Simulation summary

[PW91] D022 Pt₃V (remark: not the ground state): magnetization M = 0.17 μB per atom; vs measured: saturation moment per atom = 0.025 μB (4.2 K, high-field magnetization to 150 kOe)
[PBE+U] CoLaBaO₄ (space group Aea2, orthorhombic): magnetization M = 0.00 μB per atom
[PBE+U] CsYCoF6 (space group P21/m): magnetization M = 0.33 μB per atom
[DFT-PBEsol] AlAg₂Co (space group R3̄m, rhombohedral): magnetization M = 0.43 μB per atom
[DFT-PBE] TaFePb₂O₆ (space group P4/mmm, tetragonal), lattice parameters set to Ba₂FeTaO₆ values: magnetization M = 0.43 μB per atom
[PW91] Cu₃Co₅ (space group P6̄m2, hexagonal), lattice parameters set to Co₅Pd₃ values: magnetization M = 1.09 μB per atom
[DFT-PBEsol] MoNbO₅ (space group Amm2, orthorhombic), uniaxial [001] strain of -1%: magnetization M = 0.08 μB per atom
[rSCAN] TiPbLiH₆ (space group P4/nmm, tetragonal): magnetization M = 0.11 μB per atom
[DFT-PBEsol] Fe2PtCo (space group Pmmm): magnetization M = 1.81 μB per atom
[DFT (LDA)] MnCr₃Si₄ (space group R3, rhombohedral), -0.8% isotropic strain within the (0001) plane (remark: doubtful): magnetization M = 0.08 μB per atom
[revTPSS] AlCoCu₂ (space group P3m1, trigonal) (remark: doubtful): magnetization M = 0.01 μB per atom
[PBE+U] V₃Sr₄O₁₀ (space group C2/m, monoclinic): magnetization M = 0.18 μB per atom
[DFT (r2SCAN)] CoMgGe₂O₆ (space group C2/c, monoclinic): magnetization M = 0.30 μB per atom
[DFT (LDA)] Hf3Co3GeSi2 (space group P-6): magnetization M = 0.00 μB per atom
[revPBE] VTiO₄ (space group I4₁md, tetragonal): magnetization M = 0.17 μB per atom
[DFT-PBE] Mn4Ga6Al7Ge4 (space group F-43m): magnetization M = 0.07 μB per atom
[DFT-PBE] Zn₅NiMn₄ (space group Cmmm, orthorhombic), +3% isotropic strain within the (001) plane: magnetization M = 1.14 μB per atom
[vdW-DF-C09] CrTaO4 (space group Pmn21), spins ferromagnetic: magnetization M = 0.50 μB per atom
[DFT (LDA)] fcc Co: magnetization M = 1.60 μB per atom; vs measured: saturation moment per atom = 1.75 μB (fcc)
[PW91] hcp Ni (space group P63/mmc): magnetization M = 0.66 μB per atom; vs measured: Ni (Fm-3m): saturation moment per atom = 0.6 μB (bulk)
[DFT-PBE] MnZnSeTe (space group Pm, monoclinic): magnetization M = 0.00 μB per atom
[DFT-PBE] Ni₃Fe₃C₂ (space group C2, monoclinic): magnetization M = 0.76 μB per atom
[WC] WFe (space group Cmmm), -2.4% biaxial strain in the (001) plane: magnetization M = 0.00 μB per atom
[BLYP] CoIr₂Ru (space group C2/m, monoclinic), (001) plane strained biaxially by +1.6%, remaining dimensions unchanged: magnetization M = 0.34 μB per atom
[WC] CuNi₂Pt (space group P6̄m2, hexagonal): magnetization M = 0.33 μB per atom
[DFT (r2SCAN)] Fe₂BSb (space group P2₁, monoclinic), +0.75% isotropic strain within the (001) plane: magnetization M = 1.03 μB per atom
[DFT (LDA)] CoFe₆Mn (space group I4/mmm, tetragonal): magnetization M = 2.23 μB per atom
[revPBE] Fe₃Pt (space group P4/mmm, tetragonal): magnetization M = 2.17 μB per atom; vs measured: Fe3Pt (Cu3Au (L1_2) type, ordered, Pm-3m): saturation moment per atom = 2.2 μB (extrapolated to 0 K, magnetization)
[DFT-PBE] TiNi₄GeO₈ (space group F4̄3m, cubic), (111) plane strained biaxially by +2.25%, remaining dimensions unchanged: magnetization M = 0.57 μB per atom
[DFT-PBEsol] RbScCuN2 (space group P-4m2): magnetization M = 0.09 μB per atom
[DFT (r2SCAN)] Mn₂FeCuO₆ (space group R3, rhombohedral): magnetization M = 0.10 μB per atom
[DFT-PBEsol] MnTe (space group P6₃/mmc, hexagonal), under an applied pressure of 1 GPa: magnetization M = 0.00 μB per atom